DFT results

Task: estimate the r²SCAN result for ordered In₀.₅Al₀.₅P in P4̄m2, tetragonal.
Answer: calculated max. energy gap near E_F 1.912 eV and calculated E_gap (HOMO-LUMO) 1.912 eV
Experiment gives In0.5Al0.5P (zincblende random alloy, F-43m) a smallest direct gap of 2.6 eV (film, low-temperature optical absorption).

Q: What does HSE give for CsNa2TaS4 in I-42m?
A: The calculated E_g is 3.6 eV.

Q: What does r²SCAN give for ScTiN (100) in Pnma, orthorhombic (8.0-Å-thick slab) (remark: doubtful: the cells may differ in a second way, such as a distortion that only some of them made, so their differences needn't come from the stated change)?
A: The surface energy γ is 1.8 J m⁻².

Q: What does r²SCAN give for a magnesium dopant on a zinc site in ordered Hg₀.₅Zn₀.₅Se₀.₇₅Te₀.₂₅ in P4̄m2, tetragonal (1 in every 8 substituted)?
A: The unit cell dimension a is 4.260 angstrom, the c lattice constant is 12.13 angstrom, the mean distance between the dopant and its 4 nearest neighbours is 2.584 angstrom and the ΔV_atom/V_atom is 0.897 %.

Q: What does GGA-PBEsol give for Sr₄Pd₆Cu₂SnSb₇ in Imm2, orthorhombic (two solute atoms far from each other) (remark: doubtful: the cells may differ in a second way, such as a distortion that only some of them made, so their differences needn't come from the stated change)?
A: The E(pair) − E(isolated defects) is -0.057 eV.

Q: What does SevenNet-0 (machine-learned potential) give for a neutral O interstitial in SrCaHf2O6 in Imm2 (30-atom cell, from the pure elements)?
A: The E_f is 1.0 eV.

Task: estimate the MN15-L result for HfO2 in Pca21.
Answer: calculated max. energy gap near E_F 5.244 eV and calculated E_gap (HOMO-LUMO) 5.244 eV
In the lab, HfO2 (phase not stated) shows a band gap of 5.8 eV (approximate).

Q: What does r2SCAN+rVV10 give for CdCl2-type CoCl2 in R-3m?
A: The total magnetic moment per atom is 1.0 μB/atom.

Q: What does r²SCAN give for Ca₃Zn₂Ge₄ (010) in C2/m, monoclinic (6.3-Å-thick slab)?
A: The surface energy γ is 0.9 J m⁻².

Task: estimate the PET-OMat-S (machine-learned potential) result for a neutral Pt-on-Cu antisite in Pt4Cu3 in R3 (28-atom cell, Cu-rich).
Answer: E_f 0.3 eV

Task: estimate the r²SCAN result for a cadmium dopant on a gallium site in Zr₂GaC in R3̄m, rhombohedral (25% Cd doping).
Answer: unit cell dimension a 3.334 angstrom, c lattice constant 21.46 angstrom, mean distance between the dopant and its 12 nearest neighbours 3.175 angstrom and ΔV_atom/V_atom 2.141 %

Task: estimate the vdW-DF2 result for HfZr₂SiC₄ (112̄0) in P3m1, trigonal (8.6-Å-thick slab).
Answer: CBM depth below vacuum 3.3 eV

Task: estimate the WC result for Ti₃Pt₃Ge₂Si in Imm2, orthorhombic (remark: doubtful: it includes the strain energy of another functional's geometry).
Answer: heat of formation -0.9 eV atom⁻¹

Q: What does PET-OMAD-S (machine-learned potential) give for Sn₄S₅ in I4/m, tetragonal?
A: The G_VRH is 20.59 GPa, the Young's modulus (Voigt–Reuss–Hill average) is 54.59 GPa, the stiffness matrix element C11 is 88.00 GPa, the stiffness matrix element C12 is 27.55 GPa, the stiffness matrix element C13 is 30.80 GPa and the stiffness matrix element C33 is 119.6 GPa.

Q: What does r²SCAN give for Ru₂IrCuAl₂ (101) in P4/mmm, tetragonal (8.4-Å-thick slab)?
A: The calculated E_g is 0.0 eV.

Q: What does AM05 give for AuAl in Pnma, orthorhombic?
A: The density of states within about 0.4 eV of the Fermi energy is 0.236 states/eV per atom.